Computed values

DFT-PBEsol gives RuRhCo2 (space group Cm) (-1% biaxial strain in the (010) plane) a theoretical band gap of 0.00 eV.
DFT (LDA) predicts that C49-titanium disilicide has a volume of 13.7 Å³/atom. In the lab, TiSi2 (Fddd) shows a volume of 14.14 Å³/atom (diffraction).
DFT (LDA) predicts that Sr2BiTaO6 (space group #25) (remark: doubtful) has a hole mass (harmonic mean over directions) of 1.104 m_e.
PBE+D3(BJ) gives Pt2SSe3 (space group #156) a volume of 19.1 Å³/atom.
DFT (LDA) gives vacancy-ordered double perovskite rubidium hexabromostannate (space group #225) (at 1 GPa) a theoretical band gap of 0.58 eV.
DFT-PBEsol predicts that Ca2LaTaO6 (space group #25) (at 2 GPa) (remark: doubtful) has a hole mass (harmonic mean over directions) of 3.128 m_e.
DFT-PBE gives an ultrathin sheet of molybdenum disulphide (MoS2) an ionization energy of 5.94 eV.
DFT-r2SCAN gives Cu15Al4 (space group P4/mmm) (-1% biaxial strain in the (001) plane) a density of states within about 0.4 eV of the Fermi level of 0.295 states/eV per atom, an energy relative to the unstrained cell of 1.229 meV/atom and a mean in-plane stress, positive in tension of -1.646 GPa.
DFT (LDA) gives HfSSe (space group #10) a volume of 22.0 Å³/atom.
DFT-r2SCAN predicts that MgCd2ZnS4 (space group #156) has a mean electron mass of 0.20 m_e.
DFT (LDA) gives PbSi2C3 (space group #186) a hole mass (harmonic mean over directions) of 0.518 m_e.
DFT-r2SCAN gives hexagonal close-packed osmium (at 5 GPa) a lattice constant a of 2.729 Å, a lattice constant c of 4.307 Å, a density of 22.74 g/cm³, a mean distance to the nearest neighbour of 2.668 Å, a shortest distance from Os to its first shell of neighbours of 2.668 Å and a longest distance from Os to its first shell of neighbours of 2.729 Å. In the lab, Os (hcp, P63/mmc) at ambient pressure shows a = 2.735, c = 4.319 Å (293 K). In the lab, Os (hexagonal, P63/mmc) at ambient pressure shows a density of 22.61 g/cm³.